[HSE06] rhombohedral InKCl3 (R3, no. 146): formation energy = -1.53 eV per atom
[r2SCAN+rVV10] L12 Fe3Ga (Pm-3m): N(E) within ~0.2 eV of EF = 0.391 states/eV per atom, Fermi velocity averaged over the Fermi surface = 3.545 10⁵ m/s, degree of spin polarisation around EF = -43.55 %, max. atomic spin moment ms = 2.587 Bohr magnetons; vs expt.: Fe3Ga (Fm-3m): ordered moment = 2.5 μB (for Fe)
[vdW-DF2] monoclinic LaBrI2 (P21/m, no. 11), (0 1 0) surface, 11.4 Å slab: valence band maximum below the vacuum level = 6.23 eV
[r2SCAN+D3(BJ)-ATM] CsKPdH4 (I-4m2), (100) surface, 12.1 Å film: valence band maximum below the vacuum level = 4.47 eV
[MACE-MPA-0 (machine-learned potential)] hexagonal Au4Mg6Sr (P-6m2, no. 187), neutral point defect Vac_Au (9-fold site), 33-atom supercell, elemental reference states: E_f = 2.19 eV
[HSE06] orthorhombic CuInAl (Ima2, no. 46) (remark: doubtful: it includes the strain energy of another functional's geometry): formation energy = -0.03 eV per atom
[r2SCAN] tetragonal BiLiF4 (I41/a, no. 88), (0 0 1) surface, 11.2 Å slab: valence band maximum below the vacuum level = 8.08 eV
[MEAM (force field)] triclinic Ni2Pd13 (P-1, no. 2): B0 = 193 GPa
[PET-OMat-S (machine-learned potential)] rhombohedral Ni3Pt3Ir (R-3, no. 148): B0 = 223 GPa
[HSE06] wurtz-kesterite SnCoLi2S4, point defect Zn_Li (site 2 of 2), on 1 of 8 sublattice sites: ΔE_sub = 1.88 eV
[PBEsol] tetragonal SnIn2Se (I-42d, no. 122), (1 1 0) surface, 4.5 Å slab: electron affinity (EA) = 3.74 eV
[HSE06] tetragonal MnMg4STe4 (I-4, no. 82): magnetization M = 0.50 Bohr magnetons per atom
[PBEsol] tetragonal ZnPtTi4 (P4/mmm, no. 123), (1 1 0) surface, 8.8 Å slab: surface energy σ = 2.10 J m⁻²
[HSE06] tetragonal RuMnScSi2 (I-4m2, no. 119), (1 0 0) surface, 7.7 Å slab: calculated E_gap = 0.00 eV
[r2SCAN] MnFe2PdNi2, (110) film, about 7 Å thick (on the ordered crystal's own axes), with Pt for the outermost Mn: magnetization M = 1.71 Bohr magnetons per atom
[optPBE-vdW] tetragonal Cu4Ni4Pd (I4/mmm, no. 139) (remark: doubtful: it includes the strain energy of another functional's geometry): formation energy = 0.02 eV per atom